Computed values

## Ba3Rh3Tl (#63)
DFT (r2SCAN) results
calculated Eg: 0.00 eV

## Cs2Gd4Cu4S9 (#12)
DFT (r2SCAN) results
calculated Eg: 1.00 eV

## CdAlSbTe (#31)
HSEsol results
calculated Eg: 1.84 eV

## Hg3BeTe4 (#121)
r2SCAN+rVV10 results
calculated Eg: 0.45 eV

## Sr2Au3Bi (P21/m)
DFT (PBEsol) results
calculated Eg: 0.00 eV

## Ba2HfO4 (#139)
DD-r2SCANH with spin-orbit coupling results
calculated Eg: 5.78 eV

## RbNaZn3O4 (#8)
TASK results
calculated Eg: 2.78 eV

## MgSn(BO3)2 (#148)
DD-r2SCANH with spin-orbit coupling results
calculated Eg: 7.70 eV

## NaSrLaBr6 (#143)
hybrid DFT (HSE06) results
calculated Eg: 5.17 eV

## Sr3Ga2As4 (#15)
an optimally tuned hybrid with spin-orbit coupling results
calculated Eg: 1.43 eV

## Ca3CdO4 (#65)
r2SCAN0 results
calculated Eg: 5.43 eV

## Pd8In2Te (#123)
DFT (r2SCAN) results
calculated Eg: 0.00 eV

## AgZnGaTe3 (Cm)
G0W0 with spin-orbit coupling results
calculated Eg: 1.00 eV

## orthorhombic Cu2ZnSiS4
hybrid DFT (HSE06) results
calculated Eg: 2.67 eV
measured: band gap 3.04 eV (orthorhombic, wurtzite-derived)

## Sc2SeO6 (#19)
DD-RSH-CAM with spin-orbit coupling results
calculated Eg: 6.17 eV

## Lu2UO6 (P321)
hybrid DFT (HSE06) results
calculated Eg: 3.81 eV

## cubic ZnS
hybrid DFT (HSE06) results
calculated Eg: 3.28 eV
measured: band gap 3.68 eV (cubic, 298 K)

## Ag2HgSiSe3S (#8)
G0W0 with spin-orbit coupling results
calculated Eg: 1.28 eV

## Ni8Ru (#139)
r2SCAN+rVV10 results
calculated Eg: 0.00 eV

## AgZnInTe3 (#8)
hybrid DFT (HSE06) results
calculated Eg: 0.97 eV

## Sb3OS3 (#176)
r2SCAN+rVV10 results
calculated Eg: 0.00 eV

## As2S3O12 (#14)
HSE06+D3 results
calculated Eg: 6.56 eV

## MgZn3S4 (P-43m)
hybrid DFT (HSE06) results
calculated Eg: 3.57 eV
measured: Zn0.75Mg0.25S (alloy, P63mc): band gap 3.95 eV (film, 300 K, optical transmission)

## spinel MgSc2Se4 (Fd-3m)
G0W0 with spin-orbit coupling results
calculated Eg: 2.57 eV
measured: optical gap 2.3 eV (a weak edge, below a stronger one near 2.8 eV, at 295 K, from a Tauc plot of absorption, on a powder)